{"compound": "aragonite-type strontium carbonate", "method": "r²SCAN+D3", "volume [Å³/atom]": 13, "experiment": "volume 12.84 Å³/atom (diffraction)"}
{"compound": "zinc-blende indium antimonide", "space_group": "F-43m, no. 216", "method": "LDA", "bulk modulus [GPa]": 46, "experiment": "bulk modulus 46.9 GPa (298 K, adiabatic)"}
{"compound": "BaMnO3 (barium manganite)", "space_group": "P63mc, no. 186", "method": "SCAN", "spin moment of Mn [μB]": 2.31, "experiment": "BaMnO3 (P63/mmc): ordered moment 1.31 μB (for Mn, 1.7 K, neutron powder diffraction)"}
{"compound": "cubic praseodymium dihydride", "method": "PBE", "volume [Å³/atom]": 14, "experiment": "volume 13.80 Å³/atom (diffraction)"}